I41/amd Sn(110) on P63/mmc ZrNi3(10-11), fit 2
functional: r²SCAN+rVV10
work per unit area to separate the interface into two free surfaces: 3.34 J m-2
shortest nearest-neighbour distance across the interface: 2.46 Å
work function of Sn minus that of ZrNi3: -0.204 eV

Ag(111) on SrSnO3(001) (orthorhombic perovskite structure)
functional: r²SCAN+rVV10 with HSE06 band edges
φBn: 0.387 eV

Ga0.5In0.5Sb/InSb0.625As0.375 heterostructure (substrate: InSb0.625As0.375(110))
functional: HSE06 + SOC
remark: a layer has next to no gap
CBO (InSb0.625As0.375 − Ga0.5In0.5Sb): -0.352 eV
VBO (Ga0.5In0.5Sb − InSb0.625As0.375): 0.176 eV
computed energy gap of Ga0.5In0.5Sb: 0.143 eV
computed energy gap of InSb0.625As0.375: -0.0327 eV

C2/c LaNbO4(010) on C2/c PrNbO4(010)
functional: r²SCAN+rVV10
work per unit area to separate the interface into two free surfaces: 1.84 J m-2
shortest nearest-neighbour distance across the interface: 2.49 Å
interfacial dipole: -0.0325 eV

Zr4BN3 in Pm-3m, No. 221
functional: r2SCAN
modulus of rigidity: 160 GPa
modulus of elasticity: 390 GPa

SiO2–Fe interface
functional: r2SCAN
remark: a learned potential made the glass
effective work function: 4.16 eV
Φm of the separated electrode: 3.96 eV
unrelaxed W_sep: 1.77 J m-2

Cu3Sn in P63/mmc, No. 194
functional: r2SCAN
modulus of rigidity: 47 GPa
modulus of elasticity: 126 GPa
experimental value: Cu3Sn (Cmcm): Young's modulus = 134.2 GPa (nanoindentation); Cu3Sn (Pmmn): shear modulus = 41.69 GPa (293 K, from Young's modulus and Poisson's ratio measured in compression)

C2/m NbAs2(20-1) on P63/mmc Mg(0001)
functional: r²SCAN+rVV10
work per unit area to separate the interface into two free surfaces: 1.97 J m-2
shortest nearest-neighbour distance across the interface: 2.57 Å
work function of NbAs2 minus that of Mg: 1.20 eV

P6/mmm YB2(10-11) on I4/mmm Na2HgO2(110), fit 4
functional: r²SCAN+rVV10
shortest nearest-neighbour distance across the interface: 1.42 Å
interfacial dipole: 0.426 eV

HfO2–SbZr interface
functional: r2SCAN
remark: a learned potential made the glass; this method failed a lab check: effective work function on HfO₂
effective work function: 3.70 eV

2D heterostructure CdCl2/arsenene
functional: HSE06 with r²SCAN's spin-orbit shift
computed energy gap of arsenene: 2.12 eV
computed energy gap of CdCl2: 5.39 eV

Y3CrC3 in Cmcm, No. 63
functional: PBEsol
magnetization M: 0.0 μB per atom

zircon-type ScVO4 in I41/amd
functional: r²SCAN, for its lowest face
surface energy γ: 0.60 J m-2
surface ionization energy: 7.88 eV

P-3m1 CaCd2Sb2(0001) on P4/nmm LaOF(101)
functional: r²SCAN+rVV10
work per unit area to separate the interface into two free surfaces: 0.595 J m-2
shortest nearest-neighbour distance across the interface: 2.30 Å
interfacial dipole: 0.981 eV

bilayer NbSeS
functional: r²SCAN+rVV10
out-of-plane interlayer force constant per unit area: 85.8 GPa/nm
interlayer shear stiffness: 25.7 GPa/nm
interlayer distance between facing atomic planes: 2.86 Å

Pnma GeS(001) on P41212 SiO2(001)
functional: r²SCAN+rVV10 with HSE06 band edges
VBO (GeS − SiO2): 4.10 eV
CBO (GeS − SiO2): -1.77 eV

AlGaAs2(001)/Cu interface
functional: r²SCAN with HSE06 band edges
remark: this method failed a lab check: a barrier's change between two contacts on one III–V crystal; this method failed a lab check: a barrier's change between two nitrides or other such compounds on Si or Ge
φBn: 0.916 eV
φBp: 0.823 eV

Fm-3m Ni(111) contact on Fm-3m ZrO2(111)
functional: r²SCAN+rVV10 with HSE06 band edges
remark: this method failed a lab check: a barrier's change between two metals on one substrate
φBn: 1.48 eV
φBp: 3.51 eV
experimental value: Ni on ZrO2: Schottky barrier for electrons = 3.2 eV (ALD film on (100) Si, internal photoemission); Ni on ZrO2 (cubic): Schottky barrier for holes = 3.76 eV (single crystal, (001) face, yttria-stabilised, about 0.5 monolayer Al at interface, XPS)

Cmcm BaPd(010) contact on F-43m GaP(110)
functional: r²SCAN+rVV10 with HSE06 band edges
remark: this method failed a lab check: a barrier's change between two metals on one substrate
φBn: 1.18 eV
φBp: 1.04 eV

I-4 ZnIn2Se4(100) on Pnma CaZrO3(010)
functional: r²SCAN+rVV10
work per unit area to separate the interface into two free surfaces: 0.343 J m-2
shortest nearest-neighbour distance across the interface: 2.75 Å
interfacial dipole: 0.675 eV

R-3m NaRhO2(10-14) deposited on Pn-3m SiC2N4(100)
functional: r²SCAN+rVV10 with HSE06 band edges
VBO (NaRhO2 − SiC2N4): 2.00 eV
CBO (NaRhO2 − SiC2N4): -0.317 eV

P21/c BaO2H2(001) deposited on P63mc PbI2(0001) [4H polytype], fit 2
functional: r²SCAN+rVV10 with HSE06 band edges
VBO (BaO2H2 − PbI2): 0.587 eV
CBO (BaO2H2 − PbI2): 4.87 eV

Sr(111) on top of Ti-terminated Ti2AlN(0001)
functional: r²SCAN+rVV10
reversible work per unit area to separate the interface into two free surfaces: 2.21 J m-2
θc: 0 degrees
interfacial distance: 2.99 Å

Im-3m Nb(110) on I41/amd HfSiO4(110)
functional: r²SCAN+rVV10
remark: this method failed a lab check: work of separation
work per unit area to separate the interface into two free surfaces: 1.71 J m-2